Computed values

According to DFT-PBEsol, Mn5CdSe (space group P4/mmm) (-0.8% biaxial strain in the (001) plane) has a magnetic moment per atom of 0.00 μ_B/atom.
At the DFT-r2SCAN level, Mg14AgSb (space group #187) (ε_[0001] = +1%, uniaxial) shows a mean ε_trans of -0.165 %.
At the PET-MAD-S 1.6 (machine-learned potential) level, InScAl2N4 (space group #156) shows a bulk modulus of 168 GPa.
According to DFT-r2SCAN, T-lanthanum cuprate (space group #139) (remark: doubtful: it includes the strain energy of another functional's geometry) has a formation energy from the elements of -2.89 eV atom⁻¹.
According to DFT-PBEsol, TaNbO5 (space group #11) has a calculated VBM–CBM gap of 2.07 eV.
At the vdW-DF-C09 level, zinc oxide shows a formation energy from the elements of -1.65 eV atom⁻¹. In the lab, ZnO (P63mc) shows a formation enthalpy of -348.28 kJ/mol (298.15 K).
According to MACE-MPA-0 (machine-learned potential), TaTiSi2 (space group P21/m) has a bulk modulus of 171 GPa.
According to SevenNet-0 (machine-learned potential), corundum-type gallium oxide (remark: without LO-TO splitting) has a maximum zone-center phonon frequency (no LO-TO splitting) of 650 cm^-1. Experiment gives Ga2O3 (corundum, R-3c) a highest zone-centre phonon of 686.7 cm⁻¹ (film, Raman scattering).